SevenNet-l3i5 (machine-learned potential) predicts that TiWNi3Al3 (#160) has a ΔHf of -0.39 eV per atom.
PET-OMAD-S (machine-learned potential) predicts that LiTl2InF6 (#225) (+2% uniaxial strain along [001], other dimensions held) has an energy difference ΔE with respect to the unstrained lattice of 1.025 meV atom⁻¹ and a σ_uniaxial (tensile > 0) of 1.067 GPa.
EAM (force field) gives hcp Al (P63/mmc) (+1% biaxial strain in the (0001) plane) a frequency of the lowest Γ-point optical mode (negative values denote imaginary frequencies) of 118.5 1/cm.
PBE predicts that Ti12Zn2TlSn (#187) has an average DOS within approximately ±0.4 eV of the Fermi level of 1.149 states/eV per atom.
PBE gives wurtzite GaAs a ΔHf of -0.34 eV per atom. As measured, GaAs (F-43m) has a formation enthalpy of -71 kJ/mol.
PBE+D3(BJ) gives AlB5Sb6 (#187) a mean atomic volume of 21.1 Å^3/atom.
WC predicts that CdCuO2 (R3m) (-0.5% uniaxial strain along [0001]) (remark: doubtful) has a mean atomic volume of 13.5 Å^3/atom.
Vashishta (force field) gives SiO2 (#46) a mean atomic volume of 17.1 Å^3/atom. In the lab, SiO2 (P3121) shows a volume of 12.58 Å³/atom (diffraction).
WC predicts that Pt2GeSi (P21/c) has an average DOS within approximately ±0.4 eV of the Fermi level of 0.272 states/eV per atom.
r2SCAN predicts that Ag5CuSn2 (Pm) has a ΔHf of 0.06 eV per atom.
PBE predicts that a freestanding sheet of ZnIn2Te4 (remark: doubtful) has an electron affinity of 5.73 eV.
PBE predicts that a freestanding sheet of NiO (on the lattice of SnO) has a vacuum work function of 4.93 eV.